formula	space group	case	functional	result	lab value
VTe2	P-3m1, no. 164	titanium replacing vanadium (Ti_V), substitution level 1/9	r2SCAN+rVV10	density of states N(E) averaged over approximately EF ± 0.4 eV 0.605 states/eV per atom; spin polarization near EF 62.82 %; net magnetic moment of the simulation cell (spin only) 11.1 μB; largest local magnetic moment (spin contribution) 1.704 μB	-
A15 Nb3Sn	Pm-3n, no. 223	cobalt replacing tin (Co_Sn), substitution level 1/8	r2SCAN+rVV10	density of states N(E) averaged over approximately EF ± 0.4 eV 1.064 states/eV per atom	-
NbPt	P4/mmm, no. 123	zirconium replacing niobium (Zr_Nb), substitution level 1/16	PBEsol	density of states N(E) averaged over approximately EF ± 0.4 eV 0.626 states/eV per atom	-
YRhGa	Pnma	-	PBEsol	density of states N(E) averaged over approximately EF ± 0.4 eV 0.581 states/eV per atom	-
Ag10In3SnSb2	Pm, no. 6	neutral indium-site vacancy (V_In) (next to 10 Ag and 2 Sb), supercell size: 32 atoms	PBEsol	density of states N(E) averaged over approximately EF ± 0.4 eV 0.322 states/eV per atom	-
kotulskite (PdTe)	P63/mmc, no. 194	-	WC	density of states N(E) averaged over approximately EF ± 0.4 eV 0.502 states/eV per atom	-
Zr6RuBi2	P31m, no. 157	neutral zirconium antisite on the bismuth site (Zr_Bi), supercell size: 27 atoms	optB86b-vdW	density of states N(E) averaged over approximately EF ± 0.4 eV 1.021 states/eV per atom	-
γ′-Ni3Al	-	-	v2-sregTM	density of states N(E) averaged over approximately EF ± 0.4 eV 0.703 states/eV per atom; spin polarization near EF -39.36 %; largest local magnetic moment (spin contribution) 0.302 μB	ordered moment 0.075 μB (cubic Cu3Au type (L1_2), for Ni, magnetisation)
Y4GeBi2Te	P2/m, no. 10	iodine replacing tellurium (I_Te), substitution level 1/4	r2SCAN+D3(BJ)-ATM+SOC	density of states N(E) averaged over approximately EF ± 0.4 eV 0.214 states/eV per atom	-
Sr3Sn4Sb	I4/mcm, no. 140	lanthanum replacing strontium (La_Sr) (11-fold site), substitution level 1/12	WC	density of states N(E) averaged over approximately EF ± 0.4 eV 0.441 states/eV per atom	-
Pt7Ag	Fm-3m	-	HSE12s	density of states N(E) averaged over approximately EF ± 0.4 eV 0.911 states/eV per atom	-
ScIrRuAs2	F222, no. 22	-	rev-vdW-DF2	density of states N(E) averaged over approximately EF ± 0.4 eV 0.494 states/eV per atom	-
ZrCuSiP	P4/nmm, no. 129	neutral zirconium-site vacancy (V_Zr), supercell size: 32 atoms	LDA	density of states N(E) averaged over approximately EF ± 0.4 eV 0.283 states/eV per atom	-
Sc2Fe3Si	P63/mmc, no. 194	-	HSE06	density of states N(E) averaged over approximately EF ± 0.4 eV 0.372 states/eV per atom; spin polarization near EF -48.69 %; largest local magnetic moment (spin contribution) 2.762 μB	-
CuTiGe	Pnma	As substituting for Ge, 25% As	LDA	density of states N(E) averaged over approximately EF ± 0.4 eV 0.658 states/eV per atom	-
GeS	Amm2	Ga substituting for Ge (4-fold site), 1 in 12	rVV10	density of states N(E) averaged over approximately EF ± 0.4 eV 0.186 states/eV per atom	-